Simulation summary

r²SCAN run on tetragonal Ti₄CN (I4̄m2, No. 119), superlattice with 1/1 periodicity finished: volume = 13.0 Å³ per atom
DFT-LDA run on tetragonal germanium phosphide finished: volume = 17.5 Å³ per atom; vs lab value: GeP (C2/m): volume = 20.75 Å³/atom (90 K, diffraction)
rVV10 run on rhombohedral tantalum diselenide (R3̄m, No. 166) finished: volume = 23.0 Å³ per atom; vs lab value: TaSe2 (P63/mmc): volume = 21.58 Å³/atom (diffraction)
r²SCAN run on rhombohedral barium zincate (R3̄m, No. 166) finished: volume = 22.2 Å³ per atom; vs lab value: BaZnO2 (P3121): volume = 16.84 Å³/atom (diffraction)
GGA-PBEsol run on trigonal InAlNAs (P3m1, No. 156) finished: volume = 18.7 Å³ per atom
HSE run on orthorhombic titanium cobalt silicide (TiCoSi) (Pnma, No. 62) finished: volume = 12.6 Å³ per atom
GGA-PBEsol run on tetragonal calcium lanthanum selenide (CaLaSe₂) (P4/mmm, No. 123) finished: volume = 26.4 Å³ per atom
HSE run on tetragonal lanthanum iron germanide (LaFeGe) (P4/nmm, No. 129) finished: volume = 20.7 Å³ per atom
r²SCAN run on Ag4Au2InSn (P3m1), 2 + 2 superlattice finished: volume = 19.2 Å³ per atom
GGA-PBEsol run on hexagonal CuCNSe (P6₃mc, No. 186) finished: volume = 19.2 Å³ per atom
r²SCAN run on tetragonal Co₂HfSiGe (I4mm, No. 107), superlattice with 1/1 periodicity finished: volume = 13.6 Å³ per atom
PET-OMat-S (machine-learned potential) run on tetragonal intermetallic Ti₄MoCo₃ (P4/mmm, No. 123) finished: volume = 13.9 Å³ per atom
GGA-PBEsol run on trigonal Hg₅ZnSeSTe₄ (P3m1, No. 156), superlattice with 1/1 periodicity finished: volume = 30.9 Å³ per atom
GGA-PBEsol run on tetragonal SrNiPdGaSi (P4/nmm, No. 129), superlattice with 1/1 periodicity finished: volume = 17.6 Å³ per atom
r²SCAN run on Zr4MnFeZn2 (P4/mmm), 1 + 1 superlattice finished: volume = 17.2 Å³ per atom
r²SCAN run on orthorhombic intermetallic VPd₂ (Immm, No. 71) finished: volume = 14.2 Å³ per atom; vs lab value: volume = 14.18 Å³/atom (diffraction)